{"compound": "Ti3Ta4C7", "space_group": "No. 8", "system": "biaxially strained by -1% in the (001) plane", "method": "PBEsol", "cell parameter a [Å]": 13.38, "lattice parameter b [Å]": 3.076, "lattice parameter c [Å]": 7.628, "density [g/cc]": 10.84, "average nearest-neighbor distance [Å]": 2.151, "minimum distance from C to its nearest neighbors [Å]": 2.120}
{"compound": "ZnTiIr2", "space_group": "Fm-3m", "system": "-1.6% biaxial strain in the (111) plane", "method": "PBE", "cell parameter a [Å]": 6.086, "density [g/cc]": 14.67, "average nearest-neighbor distance [Å]": 2.619, "minimum distance from Ti to its nearest neighbors [Å]": 2.618, "maximum first-shell bond length around titanium [Å]": 2.686, "strain perpendicular to the (111) plane [%]": 1.182}
{"compound": "NiSc6Te2", "space_group": "No. 189", "system": "-2.4% axial strain in the [11-20] direction", "method": "PBEsol", "cell parameter a [Å]": 7.709, "lattice parameter c [Å]": 3.706, "density [g/cc]": 5.176, "average nearest-neighbor distance [Å]": 2.778, "minimum distance from Ni to its nearest neighbors [Å]": 2.572, "maximum first-shell bond length around nickel [Å]": 2.662, "observed": "unstrained NiSc6Te2 (P-62m): a = 7.741 Å (polycrystal, 295 K, powder X-ray diffraction)"}
{"compound": "SnGeSi2O8", "space_group": "Imm2", "system": "+1% biaxial strain in the (010) plane", "method": "PBEsol", "cell parameter a [Å]": 6.226, "lattice parameter b [Å]": 6.296, "lattice parameter c [Å]": 5.805, "density [g/cc]": 5.480, "average nearest-neighbor distance [Å]": 1.816, "minimum distance from O to its nearest neighbors [Å]": 1.770}
{"compound": "AlGa2InO6", "space_group": "No. 146", "method": "PBEsol", "cell parameter a [Å]": 5.085, "lattice parameter c [Å]": 13.47, "density [g/cc]": 6.230, "average nearest-neighbor distance [Å]": 1.934}
{"compound": "Ti3ZrO8", "space_group": "No. 3", "system": "under 10 GPa", "method": "PBEsol", "cell parameter a [Å]": 4.676, "lattice parameter b [Å]": 5.325, "lattice parameter c [Å]": 4.861, "density [g/cc]": 4.983, "average nearest-neighbor distance [Å]": 1.869, "minimum distance from Zr to its nearest neighbors [Å]": 1.991}
{"compound": "Na2TaNbO6", "space_group": "R3", "system": "-1% biaxial strain in the (0001) plane", "method": "PBE", "cell parameter a [Å]": 5.322, "lattice parameter c [Å]": 15.97, "density [g/cc]": 5.286, "average nearest-neighbor distance [Å]": 1.999, "minimum distance from Nb to its nearest neighbors [Å]": 1.905, "maximum first-shell bond length around niobium [Å]": 2.121}
{"compound": "Sr2HfRuO6", "space_group": "P4/mmm", "system": "at 10 GPa", "method": "PBE", "cell parameter a [Å]": 3.972, "lattice parameter c [Å]": 7.987, "density [g/cc]": 7.260, "average nearest-neighbor distance [Å]": 2.137}
{"compound": "AgCuAl2", "space_group": "R3m", "system": "-1% biaxial strain in the (11-20) plane", "method": "PBE", "cell parameter a [Å]": 2.871, "lattice parameter c [Å]": 25.68, "density [g/cc]": 6.064, "average nearest-neighbor distance [Å]": 2.637, "minimum distance from Cu to its nearest neighbors [Å]": 2.528, "maximum first-shell bond length around copper [Å]": 2.914}
{"compound": "ScLaMgO4", "space_group": "No. 107", "system": "under 2 GPa", "method": "PBEsol", "cell parameter a [Å]": 3.784, "lattice parameter c [Å]": 11.69, "density [g/cc]": 5.404, "average nearest-neighbor distance [Å]": 1.969, "minimum distance from Sc to its nearest neighbors [Å]": 2.009, "maximum first-shell bond length around scandium [Å]": 2.009}
{"compound": "NbPb2ScO6", "space_group": "No. 25", "system": "biaxially strained by -3% in the (010) plane", "method": "PBEsol", "cell parameter a [Å]": 3.882, "lattice parameter b [Å]": 8.232, "lattice parameter c [Å]": 4.105, "density [g/cc]": 8.206, "average nearest-neighbor distance [Å]": 2.030, "minimum distance from O to its nearest neighbors [Å]": 1.836}
{"compound": "B1 AlN", "system": "under 6 GPa", "method": "PBEsol", "cell parameter a [Å]": 4.016, "density [g/cc]": 4.205, "average nearest-neighbor distance [Å]": 2.008, "minimum distance from N to its nearest neighbors [Å]": 2.008, "maximum first-shell bond length around nitrogen [Å]": 2.008, "ΔV/V [%]": -2.155, "observed": "AlN (Fm-3m) at ambient pressure: a = 4.045 Å (powder); AlN (wurtzite, P63mc) at ambient pressure: density 3.26 g/cm³ (300 K)"}